L12 Fe3Ge, two-up, one-down spin sequence | AM05 | electronic density of states near the Fermi level (within about 0.2 eV): 1.762 states/eV per atom | average band velocity magnitude at EF: 1.407 10⁵ m/s | spin polarization near EF: 1.75 % | largest single-site spin moment (m_max): 1.843 Bohr magnetons | energy relative to the FM-initialized state: 194.1 meV per Fe atom [lab value: Fe3Ge (Pm-3m): ordered moment = 2.2 μB (for Fe, magnetization and Mossbauer spectroscopy)]
CoAu2Sn4 (space group No. 12) | PBEsol+DMFT | long-time d-shell moment in the paramagnet (maximum over sites): 0.208 Bohr magnetons | maximum short-time (τ = 0) d-shell moment: 1.361 Bohr magnetons | effective mass enhancement: 1.197
MnRh4CuGa2 (space group No. 123) | PET-OMat-S (machine-learned potential) | C44: 108.4 GPa | polycrystalline Poisson's ratio ν (Hill average): 0.322 | longitudinal sound velocity vl (polycrystalline): 5.316 km/s | isotropic aggregate VS: 2.723 km/s | θD from elastic constants: 380.4 K
LaPt (space group P63/mmc) | HISS | calculated band gap: 0.0 eV [lab value: LaPt (Cmcm): band gap = 0 eV (a metal, no gap)]
ZrS3 (space group No. 63), at 4.5 GPa | rev-vdW-DF2 | V/N: 19 Å^3/atom
Ti4CoCu3 (space group No. 107) | SevenNet-l3i5 (machine-learned potential) | V/N: 14 Å^3/atom
C3H6N10Te3 (space group No. 1), at 2 GPa | HSE06+D3(BJ) | V/N: 12 Å^3/atom
Zr3PtS6Se2 (space group No. 156) | HSE06+D3 | calculated direct band gap: 1.742 eV
Ca2V3O8 (space group No. 12), ε_biax = +1.5% in the (001) plane | HISS | largest single-site spin moment (m_max): 0.852 Bohr magnetons
VMo2NbSe8 (space group No. 10) | r²SCAN | V/N: 20 Å^3/atom
KScSiSe2S2 (space group No. 4) | MACE-MPA-0 (machine-learned potential) | VRH shear modulus G: 11.77 GPa | Hill Young's modulus EH: 30.14 GPa | polycrystalline Poisson's ratio ν (Hill average): 0.280 | longitudinal sound velocity vl (polycrystalline): 3.547 km/s | isotropic aggregate VS: 1.960 km/s | θD from elastic constants: 219.8 K
HgAl4As4S (space group No. 160) | r²SCAN | direction-averaged hole mass mh (harmonic mean): 0.267 m_0
RuIr2Ge (space group Fm-3m) | PBEsol+DMFT | long-time d-shell moment in the paramagnet (maximum over sites): 0.605 Bohr magnetons | maximum short-time (τ = 0) d-shell moment: 1.595 Bohr magnetons | effective mass enhancement: 1.290
Na2SiSe3 (space group No. 36) | SevenNet-0 (machine-learned potential) | V/N: 29 Å^3/atom
In4AlP3As2 (space group No. 44) | HSE | strong optical absorption onset E_onset at 10 μm⁻¹: 2.547 eV | reflectivity R(λ = 589 nm): 30.98 % | refractive index n (λ = 589 nm): 3.494 | extinction coefficient k at 589 nm: 0.233 | refractive index n (λ = 193 nm): 1.634 | extinction coefficient k at 193 nm: 2.645
Sn8Si7C (space group No. 160) | r²SCAN | cell parameter a: 4.169 Å | unit cell dimension c: 82.23 Å | theoretical density: 4.662 g/cm^3 | mean nearest-neighbour distance: 2.481 Å | minimum first-shell distance around Si: 2.341 Å | longest Si bond length in the first coordination shell: 2.625 Å
InB5P3As3 (space group No. 8) | BEEF-vdW | heat of formation: 0.0 eV atom⁻¹
IrRh2Co2Cu3 (space group No. 69) | PBEsol+DMFT | long-time d-shell moment in the paramagnet (maximum over sites): 1.182 Bohr magnetons | maximum short-time (τ = 0) d-shell moment: 1.733 Bohr magnetons | effective mass enhancement: 2.205
Nb6MoRh (space group No. 47) | MACE-MPA-0 (machine-learned potential) | softest optical mode frequency at q = 0 (negative if unstable): 112.3 cm-1
CaCoNiGe2 (space group I-4m2) | PBEsol+DMFT | long-time d-shell moment in the paramagnet (maximum over sites): 0.351 Bohr magnetons | maximum short-time (τ = 0) d-shell moment: 1.421 Bohr magnetons | effective mass enhancement: 1.440
C6H2F4 (space group No. 14) | rVV10 | softest optical mode frequency at q = 0 (negative if unstable): 32.27 cm-1
Ge2Si11C (space group No. 44), ε_biax = +1.6% in the (100) plane | GGA-PBEsol | electronic density of states near the Fermi level (within about 0.4 eV): 0.083 states/eV per atom | E(ε) − E(0): 5.927 meV/atom | mean biaxial stress (tension positive): 3.108 GPa
NbPt2Se3Te3 (space group P3m1) | rev-vdW-DF2 | electronic density of states near the Fermi level (within about 0.2 eV): 0.498 states/eV per atom
Ni3S (space group No. 12) | PET-OMAD-S (machine-learned potential) | V/N: 11 Å^3/atom